Calculated properties

At the GGA-PBEsol level, a LaScGa2(110) slab (space group Fm-3m, #225) (7.5-Å-thick slab) shows a density of states within about 0.2 eV of the Fermi energy of 1.297 states/eV per atom.
According to DFT-LDA, a CuSn2(111) slab (space group Fm-3m, #225) (11.1-Å-thick slab) (remark: doubtful) has a density of states within about 0.2 eV of the Fermi energy of 0.506 states/eV per atom.
At the GGA-PBEsol level, a Cu2InAlTe4(100) slab (space group I-42m, #121) (6.1-Å-thick slab) shows an E_surf of 0.51 J m⁻².
At the SG4 level, the Sb_{Ge} defect in Ge2SnTe4 (space group P-1, #2) (1-in-10 replacement) shows a density of states within about 0.4 eV of the Fermi energy of 0.395 states/eV per atom.
At the AM05 level, a neutral K vacancy in KPbIrH6 (space group P3m1) (72-atom cell) (remark: doubtful: the moment doesn't fit the electron count, so bands are partly filled on this k-mesh) shows a calculated max. energy gap near EF of 0.965 eV and a calculated electronic gap between occupied and empty levels of 0.000 eV.
According to r²SCAN, the (010) surface of InAlBSb3 (space group Cm) (6.2 Å film) has an E_surf of 0.57 J m⁻².
At the PET-OMat-S (machine-learned potential) level, AuAsTe (space group C2/m, #12) (remark: doubtful: it relaxed to a cell whose proportions differ from the given one's by over 8%) shows a ΔEf of -0.03 eV/atom.
At the GGA-PBEsol level, Co4IrAl5 (space group C2/m, #12) shows an average volume per atom of 11.8 Å^3/atom.
According to r²SCAN, a VAgAl2(110) slab (space group P4/mmm, #123) (5.8-Å-thick slab) (remark: doubtful) has a density of states within about 0.2 eV of the Fermi energy of 0.527 states/eV per atom, a degree of spin polarisation around EF of -11.50 % and a maximum local spin moment of 2.019 μ_B.
At the r²SCAN level, ScCuIn (space group P63/mmc, #194) shows an a-axis length of 4.500 Å, a length of lattice vector c of 6.397 Å, a D_calc of 6.611 g/cm³, a ⟨dNN⟩ of 2.749 Å and a shortest interatomic distance d_min of 2.598 Å.
At the HSE level, Ta4Ga2C (space group Pbam, #55) shows a calculated VBM–CBM gap of 0.00 eV.
At the r²SCAN level, a vanadium-for-Nb substitution (site 2 of 2) in niobium hemicarbide (space group Pnma, #62) (1-in-16 replacement) shows a density of states within about 0.4 eV of the Fermi energy of 0.393 states/eV per atom.
According to GGA-PBEsol, the In_{Zn} defect in BaZnSe2 (space group P42/m, #84) (1-in-8 replacement) (remark: doubtful: the moment doesn't fit the electron count, so bands are partly filled on this k-mesh) has a total magnetization of the cell of 0.750 μ_B and a maximum local spin moment of 0.133 μ_B.
According to r²SCAN, a Co2Pd(10-10) slab (space group P-62m, #189) (3.9-Å-thick slab) has a workfunction of 4.71 eV.
According to PBEsol+DMFT, an YCo2P2(100) slab (space group P4/nmm, #129) (5.8-Å-thick slab) has a max. long-lived d moment (PM state) of 0.455 μ_B, a highest instantaneous on-site magnetic moment of the d electrons of 1.478 μ_B and an effective mass enhancement of 1.489.
At the r2SCAN+D3(BJ)-ATM level, the Cu_{Mg} defect in MgZrIn6 (space group P4/mmm, #123) (1-in-4 replacement) shows a density of states within about 0.4 eV of the Fermi energy of 0.419 states/eV per atom.
At the PET-OMat-S (machine-learned potential) level, the Fe_{Ni} defect in VRuNiGa (space group I-4m2, #119) (1-in-8 replacement) shows an energy of substitution of 0.23 eV.
According to HSE06+D3, SnPt2S2Se4 (space group C2/m, #12) has a calculated VBM–CBM gap of 1.21 eV.
According to HSE06+D3, a two-dimensional (2D) nanosheet of In3GaTe2Se2 (space group Pm, #6) (number of layers: 1) (remark: doubtful) has an electron affinity (EA) of 4.20 eV.
At the r²SCAN level, a Ca2Zn3Ge(010) slab (space group Pmc21, #26) (7.7-Å-thick slab) shows an E_surf of 1.02 J m⁻².
At the HISS level, an In3BiTe4(100) slab (space group I4/mmm, #139) (6.2-Å-thick slab) (remark: doubtful: it includes the strain energy of another functional's geometry) shows an E_surf of 0.17 J m⁻².
According to r2SCAN50, CsRbH2Br3Cl (space group C2, #5) has an average volume per atom of 31.6 Å^3/atom.
According to GGA-PBEsol, a slab cut parallel to the (110) plane of YNiCu (approximately 9 Å thick, indexed in the ordered unit cell, with Ag on the outermost Cu sites) has a calculated VBM–CBM gap of 0.00 eV.
At the r2SCAN+rVV10 level, Mg3MnN3 (space group Cmcm, #63) shows a calculated max. energy gap near EF of 0.982 eV and a calculated electronic gap between occupied and empty levels of 0.982 eV.
At the r²SCAN level, the Ba_{Fr} defect (next to 3 Cl and 3 H) in Fr3HCl2 (space group P-3m1, #164) (1-in-12 replacement) shows a total magnetization of the cell of 0.999 μ_B and a maximum local spin moment of 0.059 μ_B.
At the GGA-PBEsol level, the Sc_{Ti} defect in orthorhombic calcium titanium trioxide (1-in-8 replacement) (remark: doubtful) shows a total magnetization of the cell of 0.181 μ_B and a maximum local spin moment of 0.011 μ_B.
At the r²SCAN level, a Sc4TiIn5(110) slab (space group P4/mmm, #123) (6.6-Å-thick slab) shows a ⟨dNN⟩ of 3.076 Å, a z_max − z_min of the slab's atomic positions of 4.617 Å and a shortest interatomic distance d_min of 2.908 Å.
At the r2SCAN+D3(BJ) level, CsTiO6I (space group P312, #149) shows a calculated VBM–CBM gap of 2.53 eV.
According to PET-OMat-S (machine-learned potential), Co4Pt5Cu (space group Cm, #8) has a bulk modulus K of 202 GPa.
According to PET-OMat-S (machine-learned potential), bcc elemental tantalum has an average volume per atom of 18.2 Å^3/atom. In experiments on it, the volume is 18.06 Å³/atom (diffraction).
At the HSE level, CoNiAgAl3 (space group I4/mmm, #139) shows a density of states within about 0.4 eV of the Fermi energy of 0.377 states/eV per atom, an arithmetic mean of the Voigt and Reuss shear moduli of 37.15 GPa, a Hill Young's modulus EH of 102.2 GPa, an E_mix (ref. Co2AgAl3 and Ni2AgAl3, both P4/mmm) of 49.30 meV atom⁻¹, a ν (Hill average) of 0.375 and a polycrystalline longitudinal elastic wave velocity vl of 5.363 km/s.
At the r2SCAN+D3(BJ)-ATM level, a potassium dititanate(010) slab (space group C2/m, #12) (3.8-Å-thick slab) shows an IP of 4.89 eV.